crystal & symmetry & case & theory & remark & result & measured \\
\hline
Ti₂CoCu & P4/mmm, no. 123 & - & EAM (force field) & - & V/N 14.4 A^3/atom & - \\
CoPt₆Pd₅ & Cmmm, no. 65 & - & PET-OMat-S (machine-learned potential) & without LO-TO splitting & maximum zone-center phonon frequency (no LO-TO splitting) 206 cm^-1 & - \\
Co₄Al₃Ge & Pmmm, no. 47 & -3% strain along the [001] axis, no transverse cell relaxation & PET-OMat-S (machine-learned potential) & - & energy difference ΔE with respect to the unstrained lattice 10.32 meV per atom; uniaxial stress σ (positive in tension) -9.756 GPa & - \\
HfZrPt2Pd4 & P4/mmm & +0.8% biaxial strain in the (110) plane & vdW-DF3-opt2 & doubtful: the average over energy may be far from the value at the Fermi level itself, and can even change the other way & average DOS within approximately ±0.2 eV of the Fermi level 0.307 states/eV per atom & - \\
Ag₂CaBr₄ & C2/m, no. 12 & - & DFT-PBEsol & - & theoretical VBM–CBM gap 2.05 eV & - \\
vacancy-ordered double perovskite cesium hexabromoplatinate(IV) & - & - & DFT-PBEsol & - & V/N 33.2 A^3/atom & - \\
Sn₂HfF₈ & C2/m, no. 12 & (001) in-plane biaxial strain of +1.5%, no out-of-plane cell relaxation & evGW0@r2SCAN & - & theoretical VBM–CBM gap 6.91 eV & - \\
La₂SnBr₂ & R-3m, no. 166 & ε_biax = +2% in the (0001) plane & rVV10 & - & energy difference ΔE with respect to the unstrained lattice 5.231 meV per atom; ⟨σ∥⟩ (tension positive) 1.153 GPa & - \\
C2N2Se3 & Pnma & at 3 GPa & r2SCAN+D4 & - & V/N 18.3 A^3/atom & C2N2Se3 (Pnma) at ambient pressure: volume = 21.99 Å³/atom (diffraction) \\
ZnIn4P4Se & R3m & +0.8% biaxial strain in the (0001) plane & DFT-PBEsol & - & V/N 25.2 A^3/atom & - \\
Pb₄Sn₃S₇ & Imm2, no. 44 & - & hybrid DFT (HSE06) & doubtful: it includes the strain energy of another functional's geometry & formation energy per atom -0.47 eV atom⁻¹ & - \\
CsMoTeO₆ & P312, no. 149 & - & DFT (LDA) & - & theoretical VBM–CBM gap 0.00 eV & - \\
PbSbNO₂ & P4/mmm, no. 123 & - & DFT (r2SCAN) & - & theoretical density 9.370 g/cm³; mean nearest-neighbour distance 2.193 Å; a-axis length 4.048 Å; unit-cell parameter c 4.054 Å; average of the 6 shortest interatomic distances from the Sb site 2.025 Å & - \\
diiron trisulfide & C2/m, no. 12 & - & hybrid DFT (HSE06) & doubtful: the cell isn't fully relaxed & formation energy per atom -0.38 eV atom⁻¹ & - \\
Ti₃MoN₄ & R-3m, no. 166 & ε_biax = +2% in the (0001) plane & DFT (r2SCAN) & - & relative change in the (0001) interplanar spacing -1.764 % & - \\
FeSnPb₂O₆ & R-3, no. 148 & R-3 ordering, 100% unlike pairs & r2SCAN+rVV10 & - & V/N 15.3 A^3/atom & - \\
Ba₂HgSe₂F₂ & P-4m2, no. 115 & - & DFT-PBEsol & - & hole effective mass mh* harmonically averaged over directions 0.622 m_0; GH 24.00 GPa; Hill Young's modulus EH 62.01 GPa; elastic constant C11 92.79 GPa; elastic constant C12 26.87 GPa & - \\
NbWAu₈ & P4/m, no. 83 & - & DFT-PBEsol & - & optical reflectivity at a wavelength of 589 nm 51.40 %; extinction coefficient at 589 nm 2.870 & - \\
C₁₈H₁₀Cl₂O₂Te₂ & P2₁/c, no. 14 & - & HSE06+D3 & - & V/N 12.7 A^3/atom & - \\
molybdenum(IV) selenide & P2₁/m, no. 11 & ε_biax = -3.6% in the (001) plane & PBEsol+DMFT & - & theoretical VBM–CBM gap 0.00 eV & unstrained MoSe2 (P63/mmc): band gap = 1.1 eV (indirect) \\
Al₂SbAsS₆Se₂ & P1, no. 1 & - & hybrid DFT (HSE06) & - & formation energy per atom -0.48 eV atom⁻¹ & - \\
Ba₃Sr₃Ir₃Al₂Ga & Cm, no. 8 & under uniaxial strain of -1.6% in the [010] direction & HSEsol & - & average DOS within approximately ±0.4 eV of the Fermi level 0.650 states/eV per atom; energy difference ΔE with respect to the unstrained lattice 1.143 meV per atom; uniaxial stress σ (positive in tension) -0.662 GPa & - \\
NiMoO4 & Cmcm & spins parallel & rVV10+U & - & magnetic moment per atom 0.33 μB per atom & - \\
Pb5SnSe3S3 & P4/mmm & - & PET-MAD-S 1.6 (machine-learned potential) & - & elastic constant C44 14.12 GPa; polycrystalline Poisson's ratio ν (Hill average) 0.293; polycrystalline longitudinal sound velocity 3.392 km s⁻¹; transverse acoustic velocity vT in polycrystalline form 1.837 km s⁻¹; ΘD (elastic) 201.3 K & - \\